Task: estimate the r2SCAN result for AsIrTe [P21/c].
Answer: average volume per atom 20.7 Å3/atom

Q: What does r2SCAN give for FeScZn11 [C2/m]?
A: The rigidity modulus is 48.6 GPa, the Young modulus is 125 GPa, the Poisson ratio is 0.29, the density is 7.19 g/cm^3, the bulk modulus B is 98.7 GPa and the universal anisotropic index is 0.44.

Task: estimate the r2SCAN result for Ge4Pt3ScSr2 [P-4m2].
Answer: n(Ge 4p) per atom summed over filled states 3.1 and occupied Ge 4p band center relative to the Fermi level -2.91 eV

Q: What does r2SCAN give for Au2Pd3Sr [P6/mmm]?
A: The incompressibility is 113 GPa.

Task: estimate the r2SCAN+rVV10 result for C6H14ClNO3Zn [P-1].
Answer: electron effective mass along an axis tilted 20 degrees from [011] 1.0 m₀, electron effective mass along an axis tilted 22 degrees from [01−1] 1.4 m₀ and me* (⊥ bc) 10 m₀

Q: What does r2SCAN give for B2Cd3O8Pt [C2/m]?
A: The mean Bader basin volume V_Bader of Cd is 14.1 Å^3, the mean Bader basin volume V_Bader of Pt is 13.2 Å^3, the mean Bader basin volume V_Bader of B is 1.6 Å^3 and the mean Bader basin volume V_Bader of O is 13.0 Å^3.

Q: What does r2SCAN give for Ca2NiPt2 [Immm]?
A: The ε2 at 0.5 eV excluding the intraband (Drude) term is 79, the ε2 at 0.75 eV excluding the intraband (Drude) term is 35, the ε2 at 1 eV excluding the intraband (Drude) term is 23, the ε2 at 1.25 eV excluding the intraband (Drude) term is 16, the ε2 at 1.5 eV excluding the intraband (Drude) term is 14 and the ε2 at 2 eV excluding the intraband (Drude) term is 14.

Q: What does r2SCAN+rVV10 give for Ba2Bi4Ca3 [P21/c]?
A: The elastic stiffness constant C44 is 25.3 GPa, the elastic stiffness constant C55 is 22.5 GPa, the elastic stiffness constant C66 is 26.5 GPa, the elastic stiffness constant C15 is -1.1 GPa, the elastic stiffness constant C25 is 3.7 GPa and the elastic stiffness constant C35 is 0.4 GPa.

Q: What does r2SCAN give for CaInZn2 [Fm-3m]?
A: The formation enthalpy is -0.26 eV per atom.

Task: estimate the r2SCAN result for CrH4Li [I41/amd].
Answer: formation enthalpy -0.15 eV per atom

Task: estimate the r2SCAN+U result for BiCr4Cu3O12 [Im-3].
Answer: net magnetization 0.30 μ_B/atom
In the lab, BiCr4Cu3O12 (A-site ordered quadruple perovskite, low-temperature charge-disproportionated phase, C2/m) shows a saturation moment per atom of 0.2825 μB (powder, magnetization measurement).

Q: What does r2SCAN+rVV10 give for Bi2NaSe6U [R3]?
A: The formation enthalpy is -0.85 eV per atom.